Computed values

GFN1-xTB (tight binding) predicts that GaN (space group P63/mmc) has a cell volume per atom of 11 Å³ per atom. When GaN (P63mc) is measured, the volume is 11.52 Å³/atom (diffraction).
DFT (PBE) gives ScFeLa₂O₆ (space group R3̄) (remark: doubtful: the run may have ended in a false, metastable or unconverged electronic or spin state) a lattice parameter a of 5.637 Å, a unit-cell parameter c of 13.41 Å, a crystallographic density Dx of 6.407 g/cc, a nearest-neighbor distance averaged over all atoms of 2.055 Å, a minimum distance from La to its nearest neighbors of 2.423 Å and a longest center-to-vertex distance in the La coordination polyhedron of 2.423 Å.